the Ta-Ru-Zn-Ni compound TaRuZnNi [Pmmm, #47] was studied in HISS, where its density of electronic states g(E) within roughly 0.2 eV on either side of the Fermi level equals 0.387 states/eV per atom and its avg. Fermi velocity v$_F$ equals 4.210 10⁵ m/s.
the Zr-Ag-Sn compound ZrAgSn [F-43m, #216] was studied in DFT (LDA), where its density of electronic states g(E) within roughly 0.2 eV on either side of the Fermi level equals 0.657 states/eV per atom and its avg. Fermi velocity v$_F$ equals 4.358 10⁵ m/s.
Within GFN1-xTB (tight binding), NbWS4 [Amm2] (remark: doubtful: it relaxed to a cell whose proportions differ from the given one's by over 8%) is found to have a density of electronic states g(E) within roughly 0.2 eV on either side of the Fermi level of 0.730 states/eV per atom, a VRH shear modulus G of 28.77 GPa, a polycrystalline Young's modulus (Hill) of 74.01 GPa and a ν$_H$ of 0.286.
Within hybrid DFT (HSE06), the Nb-Mo compound NbMo [Fd-3m, #227] (cell parameters taken from VMo) is found to have a density of electronic states g(E) within roughly 0.2 eV on either side of the Fermi level of 0.476 states/eV per atom and an avg. Fermi velocity v$_F$ of 10.29 10⁵ m/s.
L21 Co$_2$FeSi (uniaxial strain ε = -1.2% along [001]) was studied in DFT (LDA), where its density of electronic states g(E) within roughly 0.2 eV on either side of the Fermi level equals 1.423 states/eV per atom, its avg. Fermi velocity v$_F$ equals 1.889 10⁵ m/s, its spin polarization P close to the Fermi level equals -70.18 %, its maximum local spin moment equals 2.460 μ_B, its elastic strain energy equals -0.081 meV per atom and its uniaxial normal stress (compression negative) equals -0.304 GPa. When unstrained Co2FeSi (L2_1 full Heusler, Fm-3m) is measured, the ordered moment is 2.6 μB (for Fe, 300 K, XMCD at L2).
Within r²SCAN+rVV10, MoOBr$_2$I$_2$ [C2/m, #12] (+1.5% biaxial strain parallel to (001)) is found to have a density of electronic states g(E) within roughly 0.2 eV on either side of the Fermi level of 0.227 states/eV per atom, an elastic strain energy of 4.964 meV per atom and a direction-averaged in-plane stress σ$_{ip}$ (positive for tension) of 1.889 GPa.
tau-manganese aluminum [P4/mmm, #123] was studied in HISS, where its density of electronic states g(E) within roughly 0.2 eV on either side of the Fermi level equals 0.313 states/eV per atom, its spin polarization P close to the Fermi level equals -8.03 % and its maximum local spin moment equals 4.342 μ_B. As measured, MnAl (τ, P4/mmm) has an ordered moment of 1.94 μB (for Mn).
ordered Sn$_{0.1}$Ge$_{0.9}$ [R3m, #160] was studied in LAK, where its density of electronic states g(E) within roughly 0.2 eV on either side of the Fermi level equals 0.014 states/eV per atom.